First-principles data

HSE06 hybrid DFT gives AuCs$_{5}$O$_{2}$Se in P4/mmm (remark: without LO-TO splitting) an ω$_{max}$(Γ) of 581 cm⁻¹.

Experiment gives F2Sr (fluorite, Fm-3m) a highest zone-centre phonon of 383 cm⁻¹ (300 K). DFT-LDA predicts that F$_{2}$Sr in Pnma (remark: without LO-TO splitting) has an ω$_{max}$(Γ) of 389 cm⁻¹.

DFT (PBEsol) predicts that Mg$_{2}$O$_{3}$Zn in Cc (under biaxial strain of -1.2% in the (001) plane) (remark: without LO-TO splitting) has an ω$_{max}$(Γ) of 554 cm⁻¹.

PET-MAD-S 1.6 (machine-learned potential) gives Ba$_{2}$RhRuSn$_{2}$ in P-4m2 (in the Ba$_{2}$RuRhGe$_{2}$ lattice) (remark: without LO-TO splitting) an ω$_{max}$(Γ) of 232 cm⁻¹.

PET-OMat-S (machine-learned potential) gives CoMn in Pmma (under biaxial strain of +1% in the (001) plane) (remark: without LO-TO splitting) an ω$_{max}$(Γ) of 275 cm⁻¹.

DFT (PBEsol) predicts that Cd$_{2}$RuSc$_{2}$ in I4/mmm (in the Sc$_{2}$RuZn$_{2}$ lattice) (remark: without LO-TO splitting) has an ω$_{max}$(Γ) of 336 cm⁻¹.

HSE06 hybrid DFT gives InRh$_{2}$Zn in P4/mmm (remark: without LO-TO splitting) an ω$_{max}$(Γ) of 212 cm⁻¹.

r2SCAN meta-GGA predicts that GaN$_{2}$Sc in P3m1 (-1.5% axial strain in the [1-100] direction) (remark: without LO-TO splitting) has an ω$_{max}$(Γ) of 640 cm⁻¹.

MACE-MPA-0 (machine-learned potential) gives Cd$_{4}$SSe$_{4}$Zn in Imm2 (remark: without LO-TO splitting) an ω$_{max}$(Γ) of 256 cm⁻¹.

Measurements on unstrained O2Sn (rutile, P42/mnm) find a highest zone-centre phonon of 782 cm⁻¹ (single crystal, B2g, Raman active). DFT (PBEsol) predicts that rutile O$_{2}$Sn in P4$_{2}$/mnm ([001] axis strained by -3%, remaining dimensions unchanged) (remark: without LO-TO splitting) has an ω$_{max}$(Γ) of 769 cm⁻¹.

MACE-MPA-0 (machine-learned potential) predicts that Bi$_{2}$Cd$_{4}$O in I4/mmm (remark: without LO-TO splitting) has an ω$_{max}$(Γ) of 315 cm⁻¹.

DFT (PBEsol) gives Sn4S5 in I4/m (-1.2% biaxial strain in the (110) plane) (remark: without LO-TO splitting) an ω$_{max}$(Γ) of 204 cm⁻¹.

DFT (PBEsol) gives Co$_{2}$Si in P-62m (remark: without LO-TO splitting) an ω$_{max}$(Γ) of 517 cm⁻¹.

r2SCAN meta-GGA predicts that BGa$_{3}$P$_{4}$ in R3m (remark: without LO-TO splitting) has an ω$_{max}$(Γ) of 724 cm⁻¹.

MACE-MPA-0 (machine-learned potential) gives AuNiTi$_{2}$ in P4mm (under biaxial strain of +1.2% in the (100) plane) (remark: without LO-TO splitting) an ω$_{max}$(Γ) of 282 cm⁻¹.

In experiments on MoSSe (P3m1), the highest zone-centre phonon is 442 cm⁻¹ (film, 1 layer, 10 K, Raman). r2SCAN+D3(BJ) predicts that MoSSe in Cm (under biaxial strain of +1.5% in the (100) plane) (remark: without LO-TO splitting) has an ω$_{max}$(Γ) of 433 cm⁻¹.